First-principles data

r²SCAN+D4 run on GaInZn2MgO6 (Pm, monoclinic) finished: calculated band gap = 1.4 eV
HSE12s run on CuAu3 (I4/mmm, tetragonal), (100) facet, t_film = 7.9 Å finished: calculated band gap = 0.0 eV; vs experiment: bulk CuAu3 (ordered L1_2, Pm-3m): band gap = 0 eV (metallic, no gap)
DFT (r2SCAN) run on Bi2CuTi4 (C2/c, monoclinic), neutral Ti_{Bi} defect, 28-atom supercell, elemental reference states finished: energy of formation = 1.7 eV
HISS run on zirconium(IV) sulfide (Fd-3m, cubic), (001) facet, t_film = 10.3 Å finished: calculated E_g^dir = 1.926 eV
rVV10 run on Zn4NbTi (F-43m, cubic) finished: average DOS within approximately ±0.4 eV of the Fermi level = 0.983 states/eV per atom
OFR2 run on PdRh2MgB (P4/mmm, tetragonal) finished: average DOS within approximately ±0.4 eV of the Fermi level = 0.771 states/eV per atom
DFT-PBEsol run on Fe3Sn (P63/mmc), (10-10) surface, 9.3 Å film finished: average DOS within approximately ±0.2 eV of the Fermi level = 0.783 states/eV per atom, near-E_F spin polarization = -11.45 %, largest on-site spin moment = 2.449 μ_B
HISS run on Pd3YSe4 (Pm-3n, cubic), neutral O_{i} defect, 32-atom supercell (remark: doubtful: the moment doesn't fit the electron count, so bands are partly filled on this k-mesh) finished: calculated E_gap (HOMO-LUMO) = 0.000 eV, net magnetic moment of the simulation cell (spin only) = 1.25 μ_B, largest on-site spin moment = 0.931 μ_B
DFT-PBEsol run on Pt2HfSi2 (I4/mmm, tetragonal), (100) facet, t_film = 7.9 Å finished: γ_surf = 1.7 J/m^2
DFT-PBEsol run on Al5Ni2Ti (I4/mmm, tetragonal) finished: average DOS within approximately ±0.2 eV of the Fermi level = 0.312 states/eV per atom, G_Hill = 89.79 GPa, Young's modulus (Voigt–Reuss–Hill average) = 219.7 GPa, elastic tensor component C11 = 246.4 GPa, elastic tensor component C12 = 58.40 GPa, elastic tensor component C13 = 89.47 GPa
DFT (r2SCAN) run on V2HfMoO8 (Cmm2) (remark: doubtful: it includes the strain energy of another functional's geometry) finished: heat of formation = -2.8 eV per atom
rVV10 run on antimony sulfide iodide (C2/m, monoclinic), neutral He_{i} defect, 36-atom supercell, elemental reference states finished: energy of formation = 0.3 eV
hybrid DFT (HSE06) run on BiIn5 (R32, rhombohedral), (10-10) facet, t_film = 9.9 Å (remark: doubtful: the cells may differ in a second way, such as a distortion that only some of them made, so their differences needn't come from the stated change) finished: vacuum work function = 3.9 eV
DFT-PBEsol run on Ag3LiK4Se4 (I-42m, tetragonal) (remark: doubtful) finished: m_h* (harmonic average over directions) = 0.409 mₑ
TM run on GeSi2 (P6_3/mmc, hexagonal), Ga_{Ge} defect, 1 out of 12 (remark: doubtful: it includes the strain energy of another functional's geometry) finished: ΔE_sub = 0.3 eV
DFT (r2SCAN) run on Cd2P3I (C2/c, monoclinic), Br_{I} defect, 1 out of 6 finished: calculated width of the largest electronic gap close to E_F = 1.402 eV, calculated E_gap (HOMO-LUMO) = 1.402 eV; vs experiment: undoped Cd2P3I (C2/c): band gap = 1.74 eV (powder)
SOGGA run on nickel stannate (R-3, rhombohedral), (10-11) facet, t_film = 8.6 Å finished: ionization potential (IP) = 5.9 eV
hybrid DFT (HSE06) run on GaScN2 (Cm, monoclinic), (010) facet, t_film = 5.1 Å finished: electron affinity = 2.4 eV
DFT-PBEsol run on Au11PtSr (P-1, triclinic), neutral Va_{Au} defect (site 2 of 7), 26-atom supercell finished: average DOS within approximately ±0.4 eV of the Fermi level = 0.339 states/eV per atom
hybrid DFT (HSE06) run on hcp Sn (P63/mmc), (11-20) surface, 6.7 Å film finished: vacuum work function = 4.1 eV; vs experiment: Sn (I41/amd): work function = 4.38 eV (average of many determinations)
PET-MAD-S 1.6 (machine-learned potential) run on Ga3In2P3S3 (Pmm2, orthorhombic) finished: bulk modulus B = 48 GPa
DFT (LDA) run on Ir2TaScCa, slab model of the (100) surface, thickness t ≈ 9 Å finished: average DOS within approximately ±0.2 eV of the Fermi level = 0.802 states/eV per atom
r²SCAN+D4 run on GaAg2MgF7 (Imma, orthorhombic), O_{F} defect (next to 1 Ga), 1 out of 28 finished: ΔE_sub = 2.5 eV
BEEF-vdW run on CuCo3Ru (R3m, rhombohedral), (11-20) facet, t_film = 7.6 Å finished: vacuum work function = 4.6 eV
optB86b-vdW run on Ba2CuGe2O7 (P-421m), P substituting for O (next to 2 Ge), 1 in 28 finished: net magnetic moment of the simulation cell (spin only) = 4.988 μ_B, largest on-site spin moment = 0.598 μ_B
WC run on NbMg2N3 (C2/c, monoclinic) (remark: doubtful: it includes the strain energy of another functional's geometry) finished: heat of formation = -1.1 eV per atom
DFT (r2SCAN) run on tantalum metal (Im-3m, cubic), (311) facet, t_film = 4.5 Å finished: average DOS within approximately ±0.2 eV of the Fermi level = 1.053 states/eV per atom
HSEsol run on VMo4GeSi2 (I4/mcm), (101) surface, 6.5 Å film (remark: doubtful: it includes the strain energy of another functional's geometry) finished: γ_surf = 2.6 J/m^2
hybrid DFT (HSE06) run on β-tungsten disilicide, As_{Si} defect, 16.7% As substitution finished: calculated E_gap (HOMO-LUMO) = 0.000 eV
vdW-DF-C09 run on Ga2SiTe (I-42d, tetragonal) finished: heat of formation = -0.1 eV per atom
r²SCAN+SOC run on NbHf4N5 (I4/m, tetragonal), neutral Va_{N} defect (next to 5 Hf and 1 Nb), 30-atom supercell, elemental reference states (remark: doubtful: it includes the strain energy of another functional's geometry) finished: energy of formation = 3.3 eV
r²SCAN+D3(BJ)-ATM run on Mo6Ti2CN3 (C2, monoclinic), neutral Mo_{Ti} defect, 36-atom supercell, elemental reference states finished: energy of formation = 1.5 eV